AlNi₅ (P4/mmm, #123) was studied in r²SCAN, where its mean atomic volume equals 10.9 Å3/atom.
ZnAu₃Y₄ (P4/mmm, #123) was studied in PET-OMAD-S (machine-learned potential), where its mean atomic volume equals 22.2 Å3/atom.
Within PBEsol, FeRu7 (Fm-3m) is found to have a mean atomic volume of 13.1 Å3/atom.
AuSbAs (P2₁3, #198) (pressure: 4 GPa) was studied in HSE06, where its mean atomic volume equals 21.7 Å3/atom.
C₂₄H₂₀O₄ (P2₁/c, #14) (pressure: 4 GPa) was studied in r2SCAN+D4, where its mean atomic volume equals 7.6 Å3/atom. As measured, C24H20O4 (P21/c) at ambient pressure has a volume of 9.59 Å³/atom (270 K, diffraction).
Within rSCAN, CdSe₂ (Fm3̄m, #225) is found to have a mean atomic volume of 24.6 Å3/atom.
GaAlSr₆O₂ (I4/mmm, #139) was studied in PBEsol, where its mean atomic volume equals 26.4 Å3/atom.
Within MS-PBEl, Ru₃Mo (Pmm2, #25) is found to have a mean atomic volume of 14.0 Å3/atom.
Ni₂CuPt₁₂ (I4/m, #87) was studied in SevenNet-0 (machine-learned potential), where its mean atomic volume equals 14.9 Å3/atom.
Within HSE06, A15 V3Ge (Pm-3n) (+0.5% uniaxial strain along [110]) (remark: doubtful: the cells may differ in a second way, such as a distortion that only some of them made, so their differences needn't come from the stated change) is found to have a mean atomic volume of 13.1 Å3/atom. In experiments on unstrained V3Ge (Pm-3n), the volume is 13.69 Å³/atom (diffraction).
Within LDA, NiNb₇ (Im3̄m, #229) is found to have a mean atomic volume of 16.1 Å3/atom.
InPd₂Zn (P6₃/mmc, #194) was studied in LDA, where its mean atomic volume equals 16.4 Å3/atom.
Within HSE06, AlCoSr₂ (R3m, #160) is found to have a mean atomic volume of 31.6 Å3/atom.
Within SevenNet-0+D3(BJ) (machine-learned potential), CO₂ (carbon dioxide) (P4₂/mnm, #136) (remark: doubtful: it relaxed to a cell whose proportions differ from the given one's by over 8%) is found to have a mean atomic volume of 14.4 Å3/atom. In experiments on CO2 (Pa-3), the volume is 14.82 Å³/atom (150 K, diffraction).
TaNbO4 (Pmn21) (at 10 GPa) was studied in MACE-MPA-0 (machine-learned potential), where its mean atomic volume equals 11.6 Å3/atom.
In₃Al₅Cu₄Fe₂ (C2, #5) was studied in PBEsol, where its mean atomic volume equals 15.2 Å3/atom.
GaNaCl₃Br (Cm, #8) (Cm chemical order, 50% hetero-pairs) was studied in MACE-MPA-0 (machine-learned potential), where its mean atomic volume equals 34.0 Å3/atom.
In₂CuNaSe₄ (I4̄2m, #121) was studied in PBEsol, where its mean atomic volume equals 26.9 Å3/atom.
CuHSe (Ama2, #40) was studied in PBEsol, where its mean atomic volume equals 14.6 Å3/atom.
IrTa₄ (I4/m, #87) was studied in BEEF-vdW, where its mean atomic volume equals 17.4 Å3/atom.
Within rVV10, C₁₄H₄S₁₂ (P2₁, #4) (-1.6% uniaxial strain parallel to [100]) is found to have a mean atomic volume of 15.6 Å3/atom. In experiments on unstrained C14H4S12 (P21), the volume is 16.21 Å³/atom (210 K, diffraction).
Within PBEsol, CrMo₅ (C2/m, #12) (+1% uniaxial strain parallel to [010]) is found to have a mean atomic volume of 14.8 Å3/atom.
Within PET-MAD-S 1.6 (machine-learned potential), In3AlGaPAs4 (C2) (-1.5% biaxial strain in the (100) plane) is found to have a mean atomic volume of 25.2 Å3/atom.
Within PET-OMat-S (machine-learned potential), In₃Ga₃P₂Sb₄ (Cm, #8) ((001)-plane biaxial strain: -3%) is found to have a mean atomic volume of 28.5 Å3/atom.
Within r²SCAN, B2 CoGa (Pm-3m) (-1.5% biaxial strain in the (111) plane) is found to have a mean atomic volume of 11.3 Å3/atom. Experiment gives unstrained CoGa (Pm-3m) a volume of 11.92 Å³/atom (diffraction).
Within r2SCAN+rVV10, marcasite-type iron diselenide is found to have a mean atomic volume of 16.3 Å3/atom. As measured, it has a volume of 16.61 Å³/atom (diffraction).
Within PET-MAD-S 1.6 (machine-learned potential), Sn4PbSe5 (I4/m) is found to have a mean atomic volume of 27.9 Å3/atom.
Within PBEsol, Al₂InAs₂Sb (Cm, #8) is found to have a mean atomic volume of 26.5 Å3/atom.
Co2Al2Ge (P-3m1) was studied in PBEsol, where its mean atomic volume equals 13.2 Å3/atom.
Ba3SrTa4Ir4 (I4mm) was studied in PET-MAD-S 1.6 (machine-learned potential), where its mean atomic volume equals 28.1 Å3/atom.
Within MACE-MPA-0 (machine-learned potential), AlCo₂Zr (Fm3̄m, #225) is found to have a mean atomic volume of 13.9 Å3/atom.
Within r²SCAN, AlGa₃N₃P (Imm2, #44) (Cm chemical order, 42% hetero-pairs) is found to have a mean atomic volume of 13.2 Å3/atom.